MACE-MPA-0 (machine-learned potential) predicts that the (110) facet of NiCu<sub>5</sub> (space group No. 123) (7.1 Å thick layer) has a surface energy of 1.6 J/m2.

Stillinger-Weber (force field) gives the (11-20) facet of CdZnTe<sub>2</sub> (space group No. 160) (9.0 Å thick layer) a surface energy of 0.6 J/m2.

DFT-PBEsol predicts that Vac<sub>Sb</sub> (q = 0) in In<sub>2</sub>AlAs<sub>2</sub>Sb (space group No. 156) (supercell of 24 atoms) (remark: doubtful: the moment doesn't fit the electron count, so bands are partly filled on this k-mesh) has a net spin moment of the cell of 0.656 μB and a largest spin moment on one atom of 0.063 μB.

PET-OMat-S (machine-learned potential) predicts that Vac<sub>W</sub> (q = 0) in a sheet of WMoSe<sub>4</sub> (supercell size: 36 atoms, reference: pure elements) has a formation energy of 4.3 eV.

PBEsol+D3(BJ) gives the (11-20) facet of Au<sub>2</sub>AgSn (space group No. 187) (4.2 Å thick layer) (remark: doubtful: it includes the strain energy of another functional's geometry) a surface energy of 1.4 J/m2.

optB88-vdW predicts that WMoTe<sub>4</sub> (space group No. 59) (remark: without LO-TO splitting) has a highest zone-center phonon frequency of 270 cm-1.

DFT-PBEsol predicts that the (10-10) facet of B4 magnesium oxide (17.2 Å thick layer) has a computed smallest direct gap of 3.035 eV. Experimentally, bulk MgO (rocksalt, Fm-3m) has a band gap of 7.67 eV (direct).

LDA (VWN) predicts that a (111)-oriented film of CaSr<sub>3</sub> (film thickness ~14 Å) (remark: doubtful) has a density of states within about 0.2 eV of the Fermi level of 1.188 states/eV per atom.

DFT-PBEsol gives the (010) surface of HfTiSi2 (space group P21/m) (3.7 Å film) a work function of 4.2 eV.

SevenNet-l3i5 (machine-learned potential) gives Cu8O2SeS (space group F-43m) a formation energy of -0.1 eV/atom.

DFT-PBE gives Sb<sub>Pb</sub> (site 1 of 3) in Pb<sub>3</sub>GeSi<sub>3</sub>C<sub>5</sub> (space group No. 156) (1 of 9 replaced) a substitution energy of -0.4 eV.

DFT-PBE gives TaNbN<sub>2</sub> (space group No. 25) (remark: doubtful: it includes the strain energy of another functional's geometry) a formation energy of -1.1 eV/atom.

DFT-r2SCAN gives the (0001) facet of hcp gadolinium (5.8 Å thick layer) a computed band gap of 0.0 eV. Experiment gives bulk Gd (α, P63/mmc) a band gap of 0 eV (a metal, no gap).

DFT-PBE gives P substituting for S (site 3 of 4) in Pb5Sn2S4Se3 (space group Imm2) (12.5% P) a computed gap between filled and empty levels of 0.000 eV.

DFT-PBEsol gives a 2D sheet of Sc<sub>2</sub>Ge<sub>2</sub>S<sub>5</sub> a lattice constant a of 3.725 Å and a height between the outermost atoms of 12.02 Å.

SevenNet-0 (machine-learned potential) predicts that a neutral Ti vacancy in TiW (space group Pm-3m) (32-atom cell, W-rich) has a formation energy of 3.2 eV.

r2SCAN+rVV10 gives a (11-20)-oriented film of CoFe (about 9 Å thick, with molybdenum in place of the outermost iron) (remark: doubtful) a density of states within about 0.2 eV of the Fermi level of 0.899 states/eV per atom, a spin polarisation near the Fermi level of -24.55 % and a largest spin moment on one atom of 2.806 μB.

rev-vdW-DF2 predicts that La substituting for Ti in 1T-TiSe2 (space group P-3m1) (1 in 9) has a substitution energy of 0.3 eV.

DFT-PBE gives the (001) surface of LiErO2 (space group I41/amd) (7.8 Å film) a mean distance to the nearest neighbour of 2.221 Å, a distance between the film's outermost nuclei of 5.728 Å and a shortest distance between two atoms of 2.214 Å.

RPBE predicts that S substituting for N (next to 3 Al and 3 Sc) in ScInAlN3 (space group P3m1) (1 in 12) (remark: doubtful: it includes the strain energy of another functional's geometry) has a substitution energy of 2.0 eV.

PET-OMAD-S (machine-learned potential) predicts that Ag<sub>Al</sub> (q = 0) in AgAl (space group No. 187) (supercell size: 36 atoms, chemical potential limit: Al-rich) has a formation energy of -0.1 eV.

r2SCAN+rVV10 gives HZO (space group No. 119) a computed widest gap near the Fermi level of 4.627 eV and a computed gap between filled and empty levels of 4.627 eV.

DFT-r2SCAN predicts that YAl2 (space group Fd-3m) has a lattice constant a of 7.850 Å. Experimentally, it has a = 7.863 Å (powder XRD).

PET-OMAD-S (machine-learned potential) gives the (311) facet of tungsten (space group No. 229) (5.8 Å thick layer) a surface energy of 3.9 J/m2. When W (Im-3m) is measured, the mean surface energy is 2.9 J/m² (crystal-vapor).